Q: What does PBE+D3(BJ) give for neutral antisite Se on the Te sublattice (site 5 of 5) in Sb4Te5Se (space group #1) (30 atoms/cell)?
A: The mean outward shift of the defect site's first shell of neighbours is -0.086 Å and the largest shift of a host atom is 0.116 Å.

Q: What does DFT (r2SCAN) give for BeGeAs2 (11-20) (space group #160) (5.7 Å thin film) (remark: doubtful: it includes the strain energy of another functional's geometry)?
A: The surface energy is 0.9 J/m2.

Task: estimate the DFT (PBE) result for ilmenite-type zinc metastannate (0001) (space group #148) (19.1 Å thin film).
Answer: ionization energy 6.9 eV

Q: What does DFT (PBEsol) give for a neutral Al vacancy in Sc2InAlN4 (space group R-3m) (32-atom cell) (remark: doubtful: the moment doesn't fit the electron count, so bands are partly filled on this k-mesh)?
A: The net spin moment of the cell is 1.335 μB and the largest spin moment on one atom is 0.116 μB.

Task: estimate the rigid-ion Morse (force field) result for magnesium oxide (001) (17.0 Å thin film).
Answer: surface energy 1.1 J/m2
As measured, the (001) surface of MgO (Fm-3m) has a surface energy of 1.2 J/m² (rock-salt, (001) face).

Q: What does DFT (PBE) give for PtNiGe2 (010) (space group #14) (14.8 Å thin film) (remark: doubtful: it includes the strain energy of another functional's geometry)?
A: The surface energy is 1.1 J/m2.

Q: What does HSE06@PBE give for Ga3AlN4 (11-20) (space group #156) (6.4 Å thin film)?
A: The computed smallest direct gap is 3.157 eV.
Measurements on Ga3AlN4 (alloy, P63mc) find a band gap of 3.95 eV (film, 106 nm, 300 K, spectroscopic ellipsometry).

Q: What does DFT (PBE) give for Se-site Sb in NaCuSe (space group #67) (12.5% Sb doping, +0.8% biaxial strain in the (110) plane)?
A: The lattice constant a is 5.845 Å, the lattice constant b is 5.853 Å, the lattice constant c is 6.953 Å, the mean distance from the doped site to its 4 nearest neighbours is 2.607 Å and the change in volume per atom is 1.475 %.

Task: estimate the PET-OMAD-S (machine-learned potential) result for Mg2Cd4SSe5 (space group #156).
Answer: bulk modulus 50 GPa

Task: estimate the DFT (PBEsol) result for trivanadium tetrasulfide (0001) (space group #176) (4.8 Å thin film).
Answer: surface energy 1.1 J/m2

Task: estimate the PET-OMat-S (machine-learned potential) result for Y substituting for Sc in NiAs-type ScTe (space group P63/mmc) (under +1% of biaxial strain in the (0001) plane, 1 in 18).
Answer: substitution energy -0.2 eV

Task: estimate the DFT (PBEsol) result for InGa5P3As3 (space group #6).
Answer: mean distance from As to its 4 nearest neighbours 2.463 Å

Q: What does MACE-MPA-0 (machine-learned potential) give for MnRhP4 (space group #10)?
A: The lowest optical phonon at the zone centre (negative if imaginary) is 168.1 cm⁻¹.

Q: What does PBE+D3 give for LuAP (space group #161)?
A: The computed widest gap near the Fermi level is 5.405 eV and the computed gap between filled and empty levels is 5.405 eV.

Q: What does DFT (PBE) give for the (001) surface of FeB-type HfSi (space group Pnma) (5.2 Å film)?
A: The density of states within about 0.2 eV of the Fermi level is 0.921 states/eV per atom.

Task: estimate the SevenNet-0 (machine-learned potential) result for YSc2N3 (space group #71).
Answer: volume 13 Å³/atom